formula, space group, system, method, remark, result, lab value
SnMg2Te4, I-42m, -, optPBE-vdW, -, hole effective mass mh* harmonically averaged over directions 0.439 m_0; Hill-averaged shear modulus GH 10.11 GPa; aggregate Young's modulus Y (VRH) 26.08 GPa; elastic stiffness coefficient c11 28.05 GPa; elastic stiffness coefficient c12 12.26 GPa, -
Au4Sn2BiSb, P2, -, PBEsol, -, calculated density 12.16 g/cm^3; average nearest-neighbor distance 2.811 Å; unit cell dimension a 6.844 Å; lattice constant b 8.223 Å; c-axis length 7.008 Å; angle between the a and c axes of the conventional cell 110.2 degrees, -
PbAg4, R-3m, -, r2SCAN, -, ΔEf 0.1 eV/atom, -
IrCr3, Immm, -, PBEsol, -, cell volume per atom 12 Å^3/atom, IrCr3 (Pm-3n): volume = 12.85 Å³/atom (diffraction)
InY3Mg2, P-3m1, -, HSE12s, -, computed energy gap 0.0 eV, -
Si3Ge6C, R3m, -, PET-OMat-S (machine-learned potential), -, cell volume per atom 20 Å^3/atom, -
PbBa2Te3, P-3m1, -, HSE06, -, computed lowest direct band-gap energy E_dir 2.302 eV; hole effective mass mh* harmonically averaged over directions 0.567 m_0, -
CoNi4Cu3, Cmmm, -, HSE06, doubtful: it relaxed to a cell whose proportions differ from the given one's by over 8%, cell volume per atom 12 Å^3/atom, -
In2PAs, P-4m2, -, PET-OMAD-S+D3(BJ) (machine-learned potential), -, cell volume per atom 26 Å^3/atom, -
Cu4ZnCdSn2S8, C2, -1% biaxial strain in the (001) plane, HSEsol, -, computed lowest direct band-gap energy E_dir 1.296 eV, -
AgPt4La, F-43m, -, HSE06, -, electronic density of states near the Fermi level (within about 0.2 eV) 0.560 states/eV per atom; Hill-averaged shear modulus GH 69.10 GPa; aggregate Young's modulus Y (VRH) 182.3 GPa; elastic stiffness coefficient c11 243.4 GPa; elastic stiffness coefficient c12 130.2 GPa; elastic stiffness coefficient c44 78.96 GPa, -
Sn4HfSe10, P-3m1, -, r2SCAN+D3(BJ), -, unit cell dimension a 3.809 Å; c-axis length 31.14 Å; calculated density 6.126 g/cm^3; average nearest-neighbor distance 2.701 Å; shortest Sn–neighbor distance in the first coordination shell 2.707 Å; longest Sn–neighbour distance in the first coordination sphere 2.708 Å, -